Q: What does DFT-PBEsol give for chalcopyrite InLiSe2 (I-42d, tetragonal)?
A: The mean atomic volume is 25.8 Å3/atom.

Q: What does DFT-PBE give for body-centered cubic Au?
A: The N(E) within ~0.2 eV of EF is 0.292 states/eV per atom, the average Fermi velocity is 13.76 10⁵ m/s and the elastic stiffness constant C44 is 54.99 GPa.

Q: What does DFT-PBE give for Al5Ta3 (Pmmm, orthorhombic) (+1% (001) biaxial strain)?
A: The longest center-to-vertex distance in the Al coordination polyhedron is 3.008 angstrom and the strain perpendicular to the (001) plane is -0.926 %.

Q: What does PBE+D3(BJ) give for WTaS4 (P2/m, monoclinic)?
A: The average distance from the W site to its 6 nearest neighbors is 2.429 angstrom.

Task: estimate the DFT-PBE result for Al3PN2 (Cmc2_1, orthorhombic) (uniaxial strain ∥ [001]: -1.5%).
Answer: calculated smallest direct gap 2.508 eV

Q: What does DFT (r2SCAN) give for SnPdAuBi (P3m1, trigonal)?
A: The mean atomic volume is 23.0 Å3/atom.

Q: What does PET-OMAD-S (machine-learned potential) give for MoW5N6 (Imm2, orthorhombic)?
A: The enthalpy of formation is -0.34 eV/atom.

Task: estimate the DFT-PBE result for Al3ZnPd12 (P4/mmm, tetragonal).
Answer: enthalpy of formation -0.53 eV/atom

Q: What does DFT (LDA) give for Sn2RbKO3 (R-3m, rhombohedral) ((0001) biaxial strain, ε∥ = +1.6%, ε⊥ = 0)?
A: The average nearest-neighbour interatomic distance is 2.311 angstrom, the shortest bond length from K to its first coordination sphere is 3.022 angstrom and the longest center-to-vertex distance in the K coordination polyhedron is 3.022 angstrom.

Task: estimate the DFT-PBEsol result for Al2RuNi (P4/mmm, tetragonal).
Answer: enthalpy of formation -0.69 eV/atom

Task: estimate the PBE+rVV10L result for PbSi5N8 (F-43m, cubic).
Answer: directionally averaged hole effective mass (harmonic mean) 0.999 mₑ

Q: What does PBE+U give for HgMn2F6 (P4_2/mnm, tetragonal)?
A: The highest spin moment of any atom is 4.670 μB.

Task: estimate the r2SCAN+rVV10 result for Sn3CdO4 (P4mm, tetragonal).
Answer: calculated Eg 0.46 eV

Q: What does PBE+D3 give for ordered CdS0.5Se0.5 (R-3m, rhombohedral) (-1.6% (0001) biaxial strain) (remark: doubtful: the average over energy may be far from the value at the Fermi level itself, and can even change the other way)?
A: The N(E) within ~0.2 eV of EF is 0.113 states/eV per atom.

Q: What does PET-OMat-S (machine-learned potential) give for ZrSiC2 (P63mc)?
A: The lowest ω_opt(Γ) (< 0 if imaginary) is 62.47 1/cm.

Q: What does MACE-MPA-0 (machine-learned potential) give for CoNi4Si10 (R-3m) (remark: without LO-TO splitting)?
A: The highest-frequency Γ mode without LO–TO splitting is 345 1/cm.

Task: estimate the DFT-PBEsol result for Ge4C (I-4m2, tetragonal).
Answer: enthalpy of formation 0.42 eV/atom

Task: estimate the DFT-PBE result for Mn3Co3Pt2 (P4mm) (-2% biaxial strain in the (001) plane) (remark: not the ground state).
Answer: spin polarisation of the electronic states near the Fermi level -28.01 %, highest spin moment of any atom 3.426 μB and mean in-plane normal stress in the tension-positive convention -4.335 GPa

Task: estimate the r2SCAN+rVV10 result for FeSbO4 (F222).
Answer: highest spin moment of any atom 4.007 μB

Task: estimate the DFT (r2SCAN) result for ZnTe (+0.8% (001) biaxial strain).
Answer: E(ε) − E(0) 0.770 meV per atom and mean in-plane normal stress in the tension-positive convention 0.534 GPa

Q: What does SevenNet-0 (machine-learned potential) give for ordered Sc0.75Al0.25N (Pm-3m, cubic)?
A: The enthalpy of formation is -1.70 eV/atom.

In experiments on unstrained RuSrO3 (Pnma), the saturation moment per atom is 0.32 μB.
Q: What does RPBE give for tetragonal perovskite RuSrO3 (I4/mcm, tetragonal) (+2% (001) biaxial strain)?
A: The magnetization M is 0.37 Bohr magnetons per atom.

Q: What does DFT (r2SCAN) give for Nb2CSi (R-3m, rhombohedral)?
A: The N(E) within ~0.2 eV of EF is 0.596 states/eV per atom and the average Fermi velocity is 4.656 10⁵ m/s.

Experimentally, Nb (Im-3m) has a shear modulus of 38 GPa (bcc), a Young's modulus of 105 GPa (bcc, 298 K), a C11 of 245 GPa (single crystal, 298 K) and a C12 of 134.5 GPa (bcc, single crystal, 300 K, adiabatic).
Q: What does DFT (r2SCAN) give for Nb?
A: The N(E) within ~0.2 eV of EF is 1.439 states/eV per atom, the average Fermi velocity is 5.872 10⁵ m/s, the polycrystalline shear modulus in the Voigt-Reuss-Hill approximation is 22.69 GPa, the aggregate Young's modulus Y (VRH) is 65.24 GPa, the elastic stiffness constant C11 is 247.3 GPa and the elastic stiffness constant C12 is 138.2 GPa.

In experiments on unstrained Cu2O (cuprite, Pn-3m), the highest zone-centre phonon is 605 cm⁻¹ (single crystal, infrared reflectance with Kramers-Kronig transformation).
Task: estimate the SevenNet-0+D3(BJ) (machine-learned potential) result for cuprite (Cu2O) (+2.4% (111) biaxial strain) (remark: without LO-TO splitting).
Answer: highest-frequency Γ mode without LO–TO splitting 633 1/cm

Task: estimate the DFT-PBEsol result for ordered Cd0.5Zn0.5SnO3 (R3, rhombohedral) (uniaxial strain ∥ [0001]: +1.5%).
Answer: average lateral strain -0.324 %

Q: What does LAK give for TiHfCN (Pm)?
A: The calculated Eg is 0.00 eV.

In experiments on AlN (F-43m), the highest zone-centre phonon is 646 cm⁻¹ (film, infrared spectroscopic ellipsometry).
Q: What does PBE+D3(BJ) give for AlN (F-43m) (remark: without LO-TO splitting)?
A: The highest-frequency Γ mode without LO–TO splitting is 655 1/cm.

Task: estimate the MACE-MPA-0 (machine-learned potential) result for SnNbPb2S6 (P4/mmm, tetragonal).
Answer: mean atomic volume 24.2 Å3/atom

Task: estimate the PET-MAD-S 1.6 (machine-learned potential) result for ordered HgTe0.75Se0.25 (P-43m, cubic).
Answer: enthalpy of formation -0.22 eV/atom

Experimentally, TaLiO3 (R3c) has a smallest direct gap of 4.9 eV (298 K).
Task: estimate the DFT-PBE result for TaLiO3 (Cmcm, orthorhombic).
Answer: calculated smallest direct gap 3.809 eV

Task: estimate the DFT-PBE result for NiPdSi2 (P2_1/m, monoclinic) (+3% (001) biaxial strain).
Answer: mean atomic volume 14.1 Å3/atom